DFT results

Within DD-r2SCANH, KAgCdSeS [P-1] is found to have a calculated smallest direct gap of 3.847 eV.
Within hybrid DFT (HSE06), tetragonal MgAg₂SnTe₄ [I4̄] (remark: doubtful: it includes the strain energy of another functional's geometry) is found to have a formation energy of -0.44 eV per atom.
Within DFT (PBEsol), CsRbLi2Zn2O4 [C222] is found to have a lowest optical phonon at the zone centre (negative if imaginary) of 46.31 cm⁻¹, a mean electronic relative permittivity of 3.774 and a long-wavelength refractive index (mean over directions) of 1.943.
Within HSEsol, rhombohedral RuCuBi₂O₆ [R3] (remark: not the ground state; doubtful) is found to have a calculated band gap of 0.95 eV.
Within DFT (PBEsol), In3GaAs4 [P-4m2] (-0.75% biaxial strain in the (110) plane) is found to have an energy relative to the unstrained cell of 0.666 meV/atom and a mean in-plane stress, positive in tension of -0.574 GPa.
monoclinic ordered Al₁.₅In₀.₅S₃ [Cm] was studied in r2SCAN+D4, where its static dielectric constant equals 6.7.
Within mTASK, In3GaP3Sb [Pmm2] is found to have an electron effective mass of 0.09 electron masses.
cubic Ba₃InO [Pm3̄m] (+3% biaxial strain parallel to (001), zero out-of-plane strain) was studied in DFT (PBEsol), where its density of states within about 0.2 eV of the Fermi level equals 0.965 states/eV per atom, its Drude plasma energy (mean over directions) equals 3.077 eV, its Drude plasma energy (in the basal plane) equals 3.073 eV, its Drude plasma energy (along c) equals 3.085 eV, its resistivity times mean free path, ρλ (mean over directions) equals 17.17 10⁻¹⁶ Ω m² and its resistivity times mean free path, ρλ (in the basal plane) equals 17.35 10⁻¹⁶ Ω m².
tetragonal Pt₂Ge [I4/mmm] was studied in DFT (LDA), where its density of states within about 0.2 eV of the Fermi level equals 0.262 states/eV per atom and its mean Fermi velocity equals 10.54 10⁵ m/s.
trigonal PtMo₂S₃Se₃ [P3m1] was studied in rVV10 (remark: without LO-TO splitting), where its highest zone-center phonon equals 329 cm⁻¹.
orthorhombic VPd [Pmma] (-0.75% uniaxial strain parallel to [100]) was studied in HSE12, where its calculated band gap equals 0.00 eV.
Within HSE12s, tetragonal ZrNi₂Cu [I4̄m2] is found to have a calculated band gap of 0.00 eV.
hexagonal CrSnO₂ [P6₃/mmc] (+0.75% isotropic strain within the (112̄0) plane) was studied in r2SCAN+rVV10, where its volume equals 13.2 Å³ per atom.
rhombohedral BeZn₄S₄Te [R3m] was studied in hybrid DFT (HSE06), where its lowest optical phonon at the zone centre (negative if imaginary) equals 38.48 cm⁻¹.
Within DFT (PBEsol), hexagonal FrLaS₂ [P6₃/mmc] (remark: without LO-TO splitting) is found to have a highest zone-center phonon of 260 cm⁻¹.
tetragonal V₂Pt₃Zn [P4/mmm] (+1.5% uniaxial strain parallel to [001]) was studied in SevenNet-l3i5 (machine-learned potential), where its energy relative to the unstrained cell equals 1.341 meV/atom and its uniaxial stress, positive in tension equals 1.935 GPa.
orthorhombic B₄PAsSb₂ [Pmm2] (under 3 GPa) was studied in DFT (r2SCAN), where its calculated smallest direct gap equals 0.360 eV.
Within LDA+U, tetragonal Ba₂CuO₂Se [P4/mmm] (remark: doubtful) is found to have a density of states within about 0.4 eV of the Fermi level of 0.379 states/eV per atom.
Within mTASK, monoclinic Sr₂SnO₂Se₂ [C2/m] is found to have an electron effective mass of 1.84 electron masses.
Within hybrid DFT (HSE06), tetragonal CaTiPt₂In [I4̄m2] is found to have a density of states within about 0.2 eV of the Fermi level of 0.730 states/eV per atom, an elastic constant C11 of 96.26 GPa, an elastic constant C12 of 115.7 GPa, an elastic constant C13 of 100.8 GPa, an elastic constant C33 of 192.4 GPa and an elastic constant C44 of 16.81 GPa.
tetragonal YTaO₄ [P4/nbm] was studied in hybrid DFT (HSE06), where its calculated smallest direct gap equals 5.998 eV. Experiment gives YTaO4 (C2/c) an optical gap of 5.0 eV (single crystal, absorption edge from Tauc plots of polarized transmittance).
Within PET-OMAD-S (machine-learned potential), monoclinic InGa₂NAs₂ [Cm] (remark: without LO-TO splitting) is found to have a highest zone-center phonon of 549 cm⁻¹.
Within DFT (PBEsol), Y2ScInN4 [Pmmm] is found to have a volume of 13.2 Å³ per atom.
Within rev-vdW-DF2, monoclinic TiPt₃S₃Se₅ [Pm] is found to have a formation energy of -0.61 eV per atom.
ScGaBi2S6 [Pm] was studied in r2SCAN+rVV10+SOC, where its volume equals 24.6 Å³ per atom.
TiLi2 [P6/mmm] (on the lattice of TiAg2) was studied in DFT (r2SCAN), where its resistivity times mean free path, ρλ (in the basal plane) equals 16.67 10⁻¹⁶ Ω m² and its resistivity times mean free path, ρλ (along c) equals 10.93 10⁻¹⁶ Ω m².
Within DFT (PBEsol), cubic PtSi₂ [Fm3̄m] is found to have a volume of 15.9 Å³ per atom.
Within rMS-RPBEl, tetragonal PdNi₂In [P4/mmm] is found to have a density of states within about 0.2 eV of the Fermi level of 0.690 states/eV per atom, a mean Fermi velocity of 3.090 10⁵ m/s, a spin polarisation near the Fermi level of -63.97 % and a largest spin moment on one atom of 0.451 μB.
tetragonal CdSiBi₂ [I4̄2d] (+1% uniaxial strain parallel to [100]) was studied in PET-OMat-S (machine-learned potential), where its energy relative to the unstrained cell equals 0.258 meV/atom and its uniaxial stress, positive in tension equals 0.219 GPa.
rhombohedral MgSe [R3m] (+2% uniaxial strain parallel to [11̄00]) was studied in revTPSS, where its volume equals 26.7 Å³ per atom.
trigonal TaTiVN₃ [P3] was studied in MS2, where its density of states within about 0.4 eV of the Fermi level equals 0.291 states/eV per atom.
Within DFT (PBEsol), PbSiGe2 [C2/m] is found to have a lowest optical phonon at the zone centre (negative if imaginary) of 30.61 cm⁻¹.